Computed values

Within HSEsol, MgGe26Te27 (No. 225) is found to have a ΔHf of -0.08 eV/atom.

Within derived from HSE06, and from the study of doping limits (r2SCAN, against HSE06's band edges), Ga3CuP2Se2 (No. 115) is found to have an energy span from the hole-doping limit to the electron-doping limit of 0.91 eV.

HfTh31 (No. 221) was studied in r²SCAN, where its volume per atom equals 31.9 A^3/atom.

In the lab, Li7VN4 (fluorite superstructure, P-43n) shows a density of 2.33 g/cm³ (X-ray diffraction). Li7VN4 (P-43m) was studied in r²SCAN, where its crystallographic density Dx equals 2.36 g/cm³ and its cohesive energy Ec equals 3.77 eV/atom.

Zr6RuO (Pmc21) was studied in r²SCAN, where its net spin moment equals 0.00 μ_B/atom.

A (001)-oriented surface of HgAg4Si2S7 (No. 9) was studied in r²SCAN, where its surface energy γ equals 0.32 J m-2.

Within HSE, Ba3GaN3 (P63/m) is found to have a calculated bandgap of 1.17 eV.

Within derived from HSE06+D3, and from the study of self-trapping (r2SCAN, with the carrier's self-interaction removed), with any spin-orbit correction, NbCsB2O6 (No. 31) is found to have a calculated band gap (including any spin-orbit correction) minus the self-trapped hole level depth of 2.45 eV.

Within a search for surface states (r2SCAN+rVV10), Cu2CdSnTe3Se (Cm) (remark: a narrow gap among heavy atoms, without spin-orbit coupling) is found to have a calculated energy depth to which empty surface states extend into the bandgap of 0.00 eV, a calculated extent of occupied surface states into the band gap of 0.00 eV and a calculated total in-gap energy width of surface states of 0.00 eV.

In the lab, TaCaN2 (R-3m) shows a formation enthalpy of -643.7 kJ/mol (powder, high-temperature oxide melt drop solution calorimetry). TaCaN2 (No. 166) was studied in r²SCAN, where its ΔHf equals -1.43 eV/atom.

Within r2SCAN+rVV10, Heusler InNi2Sc is found to have a shear modulus of 62 GPa and a Young's modulus of 162 GPa.

Within r²SCAN, LiNaO (No. 129) is found to have a crystallographic density Dx of 2.57 g/cm³, an E_hull (compound itself excluded from the hull) of 8 meV/atom and a cohesive energy Ec of 3.49 eV/atom.

In the lab, Y2O3 (Ia-3) shows a band gap of 5.6 eV (approximate). Within G0W0 from r2SCAN, monoclinic yttrium oxide (No. 12) is found to have a bandgap calculated with G0W0 of 6.27 eV.

Within r2SCANh, W7VZn16O32 (No. 5) is found to have a net spin moment of 0.00 μ_B/atom.

Within r²SCAN, Ni4Mn (No. 65) is found to have an average surface energy of the equilibrium crystal shape of 2.292 J m-2, a flatness of the equilibrium crystal shape of 1.01, a Wulff shape elongation of 1.01, a particle sphericity from the Wulff construction of 0.93 and a formation energy ΔEf for a 5 nm crystallite of 0.043 eV/atom.

Within r²SCAN, CuHo2S (No. 63) is found to have a volume per atom of 20.9 A^3/atom.

Within r²SCAN, ZrMg2O4 (No. 55) is found to have a ΔHf of -3.20 eV/atom.

Zn4BeS5 (I-4) was studied in r²SCAN, where its crystallographic density Dx equals 3.88 g/cm³, its E_hull (compound itself excluded from the hull) equals 9 meV/atom and its cohesive energy Ec equals 3.45 eV/atom.

Sn15Cu48Ru (No. 42) was studied in r²SCAN, where its shear modulus equals 42 GPa and its Young's modulus equals 112 GPa.

CuYTeSe (No. 14) was studied in r2SCAN+rVV10, where its bulk modulus B0 equals 65 GPa.

Within r²SCAN, ErSF (No. 129) is found to have a shear modulus of 64 GPa and a Young's modulus of 162 GPa.

Within DD-r2SCANH with spin-orbit coupling, ilmenite-type MgSnO3 (R-3) is found to have an offset of the lowest direct gap above the band gap computed with DD-r²SCANH of 0.20 eV.

Within r2SCAN+rVV10, WNa4O5 (No. 2) is found to have a Wulff shape elongation of 1.4, a flatness of the equilibrium crystal shape of 1.167, an area fraction of the dominant facet family in the Wulff shape of 20 %, an average surface energy of the equilibrium crystal shape of 0.89 J m-2, a formation energy ΔEf for a 5 nm crystallite of -2.121 eV/atom and a particle sphericity from the Wulff construction of 0.90.

Within r²SCAN, V5Si3N (No. 193) is found to have a ΔHf of -0.78 eV/atom.